1. cubic Ti3Sn intermetallic in Pm-3m, #221, (111) face, 9.6 Å film: PET-OMAD-S (machine-learned potential) surface formation energy 1.5 J/m²
2. Nb6BiSb in Pm-3: r²SCAN average DOS within approximately ±0.4 eV of the Fermi level 0.600 states/eV per atom
3. rhombohedral TaSiC2 in R3m, #160, (11-20) face, 4.8 Å film: PBE work function φ 4.2 eV
4. rhombohedral BiSbSe2Te in R3m, #160: r2SCAN+D3(BJ) electron band mass 0.14 m_e
5. Si3GeC4, two-dimensional crystal: PET-MAD-S 1.6 (machine-learned potential) average two-dimensional elastic modulus E2D 156.7 N/m
6. tetragonal LaSbTe in P4/nmm, #129: LDA (remark: doubtful) average DOS within approximately ±0.2 eV of the Fermi level 0.228 states/eV per atom
7. wurtzite cadmium telluride, (10-10) face, 11.9 Å film: PBEsol electron affinity χ 4.0 eV; vs expt.: CdTe (F-43m): electron affinity 4.28 eV
8. trigonal ZnCdSeTe in P3m1, #156, neutral antisite cadmium on the tellurium sublattice, 36-atom cell: HSE06 calculated maximum bandgap in the neighbourhood of the Fermi energy 1.240 eV, calculated occupied-unoccupied gap 0.000 eV, highest spin magnetic moment among all atomic sites 0.106 Bohr magnetons
9. monoclinic BiSbTe3 in P2/m, #10: PET-OMat-S+D3(BJ) (machine-learned potential) (remark: without LO-TO splitting) ω_max(Γ) 153 cm^-1; vs expt.: BiSbTe3 (alloy, R-3m): highest zone-centre phonon 155.5 cm⁻¹ (Raman)
10. ScCd3 in P63/mmc, Ta substituting for Sc, 1 in 6: PBE average DOS within approximately ±0.4 eV of the Fermi level 0.582 states/eV per atom
11. cubic Ag3Zn intermetallic in Pm-3m, #221, (111) face, 11.5 Å film: PBE (remark: doubtful: it includes the strain energy of another functional's geometry) surface formation energy 0.7 J/m²
12. orthorhombic Ga2Cs2Br3Cl3 in Fmm2, #42, (110) face, 7.5 Å film: PBEsol electron affinity χ 3.1 eV
13. cubic Yb4Se3S in Pm-3m, #221: PET-OMat-S (machine-learned potential) B0 88 GPa
14. zirconium diselenide (ZrSe2), two-dimensional crystal: PBEsol cell parameter a 3.742 Å, distance between the outermost atomic planes 3.159 Å
15. rhombohedral cadmium chloride (CdCl2) in R-3m, #166, two-dimensional crystal, 1 layer: HSE06 electron affinity χ 3.5 eV
16. rhombohedral Ti2NiCoCa6O12 in R32, #155: rigid-ion Morse (force field) isotropic aggregate VS 3.801 km/s, θD from elastic constants 548.7 K